We ran DFT-PBEsol on tellurium incorporated on the bromine sublattice (Te_{Br}) (site 3 of 5) in rhombohedral Br5 Cu1 Li4 (R3m) (site fraction 1/15) and found that its substitutional energy is 1.37 eV.

We ran DFT-PBEsol on the (10-10) surface of rhombohedral Co1 Ni2 Ru1 (R-3m) (thickness t = 5.1 Å) and found that its ⟨d_NN⟩ is 2.406 angstrom, its slab thickness between the outermost nuclei is 4.372 angstrom and its separation of the closest pair of atoms is 2.350 angstrom.

We ran DFT (LDA) on tetragonal Cu1 Nb1 Pt1 Rh1 (I-4m2) (remark: doubtful: it includes the strain energy of another functional's geometry) and found that its E_form is -0.47 eV/atom.

When orthorhombic Mo6 Nb1 Ta1 Ti1 (Fmm2) is calculated with optB88-vdW, the average DOS within approximately ±0.2 eV of the Fermi level is 0.662 states/eV per atom.

When the (100) surface of tetragonal Au2 Ca1 Si2 (I4/mmm) (thickness t = 10.8 Å) is calculated with DFT-HSE06, the average DOS within approximately ±0.2 eV of the Fermi level is 0.318 states/eV per atom.

When the (10-10) surface of TiPdAl (P63/mmc) (3.8 Å film) is calculated with DFT-r2SCAN, the ⟨d_NN⟩ is 2.560 angstrom, the slab thickness between the outermost nuclei is 2.598 angstrom and the separation of the closest pair of atoms is 2.512 angstrom.

When the (110) surface of LaYInGa (F-43m) (10.5 Å film) is calculated with r²SCAN+SOC, the surface energy σ is 0.93 J/m².

We ran HISS on Ba2V2O7 (C2/m) and found that its calculated width of the largest electronic gap close to E_F is 5.829 eV and its calculated energy gap between occupied and unoccupied states is 5.829 eV. Measurements on Ba2V2O7 (P-1) find a band gap of 3.09 eV (powder, UV-visible absorption edge).

We ran DFT-r2SCAN on cobalt incorporated on the copper sublattice (Co_{Cu}) in cubic Cu2 La1 Y1 (Fm-3m) (site fraction 1/16) and found that its lattice constant a is 7.106 angstrom, its ⟨d⟩ from the doped site to its 8 NNs is 3.002 angstrom and its change in cell volume per atom is -0.681 %.

When silver incorporated on the nickel sublattice (Ag_{Ni}) (12-fold site) in tetragonal In1 Ni5 P1 (P4/mmm) (site fraction 1/20) is calculated with r²SCAN+rVV10, the substitutional energy is 0.85 eV.

When neutral antisite iridium on the tin sublattice (Ir_{Sn}) in tetragonal Ir2 Sn1 U2 (P4/mbm) (30 atoms per supercell) is calculated with LDA+SOC, the average DOS within approximately ±0.4 eV of the Fermi level is 1.966 states/eV per atom, the total spin magnetic moment of the cell is 4.056 Bohr magnetons, the largest on-site spin moment is 0.366 Bohr magnetons and the highest atom-resolved orbital moment m_L in absolute value is 0.704 Bohr magnetons.

When monoclinic Ir1 Ni2 Pt7 (Cm) is calculated with DFT-PBEsol, the ρ is 19.67 g/cm³, the ⟨d_NN⟩ is 2.630 angstrom, the lattice constant a is 21.97 angstrom, the unit cell dimension b is 2.729 angstrom, the lattice parameter c is 4.729 angstrom and the lattice parameter β (conventional cell) is 94.09 °.